First-principles data

GGA-PBE run on BaPtAs [#194] (remark: doubtful: it includes the strain energy of another functional's geometry) finished: ΔH_f = -0.92 eV/atom
GGA-PBE run on TiCo2Al [#123] finished: cell parameter a = 4.112 Å, c-axis lattice parameter = 2.930 Å, ρ = 6.459 g cm⁻³, mean nearest-neighbour distance = 2.525 Å, average distance d_avg from Ti to the 8 nearest atoms = 2.525 Å
GGA-PBE run on TaWMo2As4 [#25] finished: density of states N(E) averaged over approximately E_F ± 0.4 eV = 0.514 states/eV per atom
GGA-PBE run on CaH2 [#225] finished: B_0 = 43 GPa
GGA-PBE run on NiCu [#164] finished: density of states N(E) averaged over approximately E_F ± 0.4 eV = 1.015 states/eV per atom, DOS spin polarization near E_F = -48.08 %, largest local magnetic moment (spin contribution) = 0.468 μ_B
PET-MAD-S 1.6 (machine-learned potential) run on GeBi2SeTe3, 2D sheet (remark: doubtful: it includes the strain energy of another functional's geometry) finished: ΔH_f = -0.17 eV/atom
PBE0 run on ordered In0.25Al0.75As [#38] finished: calculated bandgap = 2.52 eV
r²SCAN run on ordered Al0.5Ga0.5Sb [#156], 3 + 3 superlattice finished: volume = 29.2 A^3/atom
PET-OMat-S+D3(BJ) (machine-learned potential) run on ordered InSe0.5S0.5, 2D sheet, two layers, turned 180°, Se over S finished: adhesion energy between the two layers = 0.185 J/m²
GGA-PBEsol run on α-Ti [#194] finished: volume = 16.7 A^3/atom [observed: volume 17.66 Å³/atom (diffraction)]
optB88-vdW run on YGe2 [#191] (remark: doubtful: it includes the strain energy of another functional's geometry) finished: ΔH_f = -0.49 eV/atom
CHGNet 0.3.0 (machine-learned potential) run on InGaAl2P4 [#6], 2 + 2 superlattice finished: volume = 21.9 A^3/atom
GGA-PBEsol run on SnGeSi4 [#119], 1 + 1 superlattice finished: volume = 22.6 A^3/atom
PET-OMat-S (machine-learned potential) run on ordered Hf0.5Ti0.5C [#12] finished: volume = 11.4 A^3/atom
GGA-PBEsol run on NaLiBi2Te4 [#51], 2 + 2 superlattice (remark: doubtful: differences from other cells or methods may come from unequal k-meshes, smearings or other settings) finished: directional harmonic mean hole mass ⟨1/m_h*⟩⁻¹ = 0.543 mₑ
PET-OMat-S (machine-learned potential) run on Fe2CoNiB4 [#26], 2 + 2 superlattice finished: ΔH_f = -0.34 eV/atom